First-principles data

| Compound | Symmetry | System | Method | Remark | Result | observed |
|---|---|---|---|---|---|---|
| Mo2CrTiN4 | P-3m1 | - | DFT-HSE06 | - | density of states within about 0.2 eV of the Fermi energy 0.363 states/eV per atom; Hill-averaged shear modulus G$_H$ 229.8 GPa; Hill Young's modulus E$_H$ 561.0 GPa; stiffness matrix element C11 609.9 GPa; stiffness matrix element C12 194.3 GPa; stiffness matrix element C13 156.1 GPa | - |
| BNH5F | Cmc21 | - | rev-vdW-DF2 | doubtful: two programs disagree under rev-vdW-DF2 | average volume per atom 8.0 Å3/atom | - |
| Rb$_2$PbCl$_4$ | C2/m, monoclinic | - | DFT-PBEsol | - | calculated direct band gap 3.357 eV | - |
| PbSnS$_2$ | Amm2, orthorhombic | +2% biaxial strain in the (001) plane, other dimensions held | evGW@r²SCAN | doubtful: the k-points may have missed a band edge, or a crossing of bands | calculated direct band gap 1.740 eV | - |
| HgZn$_5$Se$_4$Te$_2$ | P31m, trigonal | - | DFT-HSE06 | - | formation enthalpy -0.68 eV per atom | - |
| Ru$_5$NiAl$_6$ | Cmmm, orthorhombic | - | PET-OMat-S (machine-learned potential) | - | Hill-averaged shear modulus G$_H$ 101.8 GPa; Hill Young's modulus E$_H$ 258.7 GPa; Poisson's ratio ν$_H$ in the Hill approximation 0.271; polycrystalline longitudinal sound velocity 6.553 km/s; isotropic aggregate V$_S$ 3.675 km/s; Debye characteristic temperature from elastic data 513.6 K | - |
| Sb2S3 | R-3c | - | HSE06+BSE | - | median photon energy of the optical transitions 4.000 eV | - |
| C2H2Cl4 | P21/c | - | r²SCAN+rVV10 | - | average volume per atom 16.9 Å3/atom | volume 18.25 Å³/atom (150 K, diffraction) |
| MnPd$_8$ | I4/mmm, tetragonal | -0.5% biaxial strain in the (110) plane | DFT-PBEsol | - | density of states within about 0.2 eV of the Fermi energy 1.405 states/eV per atom; spin polarization around the Fermi energy 14.75 %; highest spin magnetic moment among all atomic sites 3.873 μ_B; strain energy E$_s$ 0.376 meV per atom; mean in-plane normal stress in the tension-positive convention -0.846 GPa | - |
| V$_2$NbCu$_3$ | P4/mmm, tetragonal | on the lattice of V2NbIr3 | DFT-r2SCAN | - | density of states within about 0.2 eV of the Fermi energy 1.175 states/eV per atom; Hill-averaged shear modulus G$_H$ 45.41 GPa; Hill Young's modulus E$_H$ 121.3 GPa; stiffness matrix element C11 157.2 GPa; stiffness matrix element C12 88.59 GPa; stiffness matrix element C13 113.5 GPa | - |
| chalcopyrite CuGaSe2 | I-42d | - | PET-OMAD-S (machine-learned potential) | - | average volume per atom 21.5 Å3/atom | volume 21.76 Å³/atom (293 K, diffraction) |
| Rb$_2$PbHfSe$_4$ | P$\bar{1}$, triclinic | P-1 order | B3PW91 | - | calculated E$_g$ 2.70 eV | - |
| orthorhombic potassium cyanide | Pmmn, orthorhombic | - | DFT-PBEsol | - | cell length a 4.156 Å; b-axis lattice constant 6.074 Å; c-axis lattice parameter 5.276 Å; volumetric mass density 1.624 g/cc; nearest-neighbor distance averaged over all atoms 1.730 Å | a = 4.187 Å (45 K, time-of-flight neutron powder diffraction, on the paper's own axes); KCN (Fm-3m): density 1520 kg/m³, or 1.52 g/cm³ (289 K) |
| CuAuAgIn | Pmm2 | - | DFT-PBEsol | - | cell length a 4.535 Å; b-axis lattice constant 5.912 Å; c-axis lattice parameter 4.954 Å; volumetric mass density 12.09 g/cc; nearest-neighbor distance averaged over all atoms 2.797 Å | - |
| CaSi$_2$ (calcium disilicide) | P4$_3$32, cubic | - | PET-OMAD-S (machine-learned potential) | - | average volume per atom 21.1 Å3/atom | CaSi2 (P-3m1): volume 22.25 Å³/atom (diffraction) |
| MgWO$_4$ (magnesium tungsten oxide) | I4$_1$/a, tetragonal | - | DFT-r2SCAN | doubtful | reciprocal of the direction-averaged inverse hole effective mass 1.866 m₀ | - |
| RhMnSe4 | C2/m | - | SOGGA | - | density of states within about 0.2 eV of the Fermi energy 0.481 states/eV per atom; spin polarization around the Fermi energy 4.33 %; highest spin magnetic moment among all atomic sites 2.919 μ_B | - |
| NpNi2Ge2 | P4/mmm | +1.5% uniaxial strain along [001] | HSE12 | - | highest spin magnetic moment among all atomic sites 3.157 μ_B | - |
| MgHg$_3$S$_4$ | C2/m, monoclinic | - | DFT-HSE06 | - | average volume per atom 21.8 Å3/atom | - |
| AsO$_2$ (arsenic dioxide) | I4$_1$/amd, tetragonal | - | mTASK | - | density of states within about 0.2 eV of the Fermi energy 0.271 states/eV per atom | - |
| Cs$_2$SeI$_6$ | Fm$\bar{3}$m, cubic | - | r²SCAN+D3(BJ)-ATM | - | minimum optical phonon frequency ω$_{min}$ at the Γ point (imaginary modes negative) 23.39 cm^-1; birefringence (n$_e$ − n$_o$) 0.000 | - |
| Ba$_4$Al$_6$O$_{12}$Te | I$\bar{4}$3m, cubic | - | mBJ | doubtful | reciprocal of the direction-averaged inverse hole effective mass 3.617 m₀ | - |
| Ta$_2$Re$_4$Mo | C2/m, monoclinic | - | vdW-DF2 | - | formation enthalpy -0.12 eV per atom | - |
| K$_2$Na$_2$CuPdS$_4$ | Cm, monoclinic | - | DFT-PBEsol | - | formation enthalpy -0.81 eV per atom | - |
| K2NiF4-type Ca2GeO4 | I4/mmm | +1.5% uniaxial strain along [110] | DFT-HSE06 | - | calculated E$_g$ 5.01 eV | - |
| Tl$_2$SeCl$_4$Br$_2$ | I4/mmm, tetragonal | - | DFT-HSE06 | - | calculated direct band gap 3.213 eV; reciprocal of the direction-averaged inverse hole effective mass 2.051 m₀ | - |
| rhombohedral sulphur | - | at 4 GPa | r²SCAN+D3(BJ) | - | average volume per atom 19.5 Å3/atom | S (R-3) at ambient pressure: volume 24.10 Å³/atom (diffraction) |
| TiGe | P6$_3$/mmc, hexagonal | - | MACE-MPA-0 (machine-learned potential) | - | minimum optical phonon frequency ω$_{min}$ at the Γ point (imaginary modes negative) 85.09 cm^-1 | - |
| Ti$_4$RhCo$_3$ | P4/mmm, tetragonal | on the lattice of Sc4RhCo3 | WC | - | density of states within about 0.2 eV of the Fermi energy 1.118 states/eV per atom; spin polarization around the Fermi energy 37.39 %; highest spin magnetic moment among all atomic sites 1.167 μ_B | - |
| Hf2FeN | R-3m | - | mBEEF | - | density of states within about 0.2 eV of the Fermi energy 0.475 states/eV per atom; mean magnitude of the group velocity on the Fermi surface 3.227 10⁵ m/s; spin polarization around the Fermi energy 35.09 %; highest spin magnetic moment among all atomic sites 2.002 μ_B | - |
| Hf$_2$Zr$_2$N$_3$ | R3m, rhombohedral | +0.8% uniaxial strain along [0001] | DFT-PBEsol | - | density of states within about 0.2 eV of the Fermi energy 0.633 states/eV per atom; strain energy E$_s$ 0.786 meV per atom; uniaxial stress (tension positive) 2.563 GPa | - |
| B2 LuZn | - | -2.4% biaxial strain in the (001) plane | DFT-r2SCAN | - | density of states within about 0.2 eV of the Fermi energy 0.652 states/eV per atom; mean magnitude of the group velocity on the Fermi surface 4.938 10⁵ m/s; strain energy E$_s$ 7.980 meV per atom; mean in-plane normal stress in the tension-positive convention -2.805 GPa | - |